Simulation summary

Q: What does PET-OMAD-S (machine-learned potential) give for CdZn$_{3}$P$_{8}$ in C222, orthorhombic?
A: The formation enthalpy is -0.15 eV/atom.

Q: What does LDA give for a (101)-oriented surface of TlNi$_{2}$S$_{2}$ in I4/mmm, tetragonal (slab thickness = 3.6 Å)?
A: The electron work function is 4.72 eV.

Q: What does LDA give for Pt$_{2}$SnSe$_{6}$ in R-3, rhombohedral (remark: doubtful: it includes the strain energy of another functional's geometry)?
A: The formation energy referenced to the P-3m1 phases of PtSe$_{2}$ and SnSe$_{2}$ is -34.27 meV per atom.

Task: estimate the WC result for bcc chromium.
Answer: D(E) averaged from about 0.2 eV below to about 0.2 eV above E$_{F}$ 0.698 states/eV per atom and average Fermi velocity 5.309 10⁵ m/s

Task: estimate the PBE result for WSiC$_{2}$ in R3m, rhombohedral.
Answer: D(E) averaged from about 0.2 eV below to about 0.2 eV above E$_{F}$ 0.404 states/eV per atom and average Fermi velocity 3.362 10⁵ m/s

Q: What does PET-OMat-S (machine-learned potential) give for an Ag dopant on a Pt site (AgPt) in NiPd$_{2}$PtSi$_{2}$ in P-4m2, tetragonal (substitution level 1/4)?
A: The substitution energy E$_{sub}$ is 1.72 eV.

Task: estimate the PET-OMat-S (machine-learned potential) result for NiCoFe in Imm2, orthorhombic.
Answer: mean atomic volume 10.5 Å^3/atom

Q: What does PBEsol give for the (100) surface of HInO2 in Pmn21 (8.2 Å film)?
A: The calculated bandgap is 1.52 eV.
Experimentally, HInO2 (Pmn21) has an optical gap of 3.7 eV (at an unstated temperature, by diffuse reflectance, on a powder).